half-Heusler TiPtGe [#216], +3% biaxial strain in the (110) plane by PBEsol -> theoretical electronic band gap 0.6 eV
CdZn3SiO6 [#160] by HSE06 -> theoretical electronic band gap 1.9 eV
ordered W0.5Mo0.5Ru [#47] by HSE06 -> theoretical electronic band gap 0.0 eV
Y2Pt2Zn [#71] by PBEsol -> theoretical electronic band gap 0.0 eV
Sr2CaRuS6 [#87] by r2SCAN -> theoretical electronic band gap 0.2 eV
beta-NaS, +3% biaxial strain in the (0001) plane, other dimensions held by PBEsol -> theoretical electronic band gap 1.3 eV
LiAgCl2 [P-4m2] by AM05 -> theoretical electronic band gap 2.6 eV
r-BN [#160], +2% biaxial strain in the (0001) plane, other dimensions held by HSE06 -> theoretical electronic band gap 5.2 eV [expt.: unstrained BN (3-layer polytype, R3m): optical gap = 5.95 eV (8 K, micro-photoluminescence)]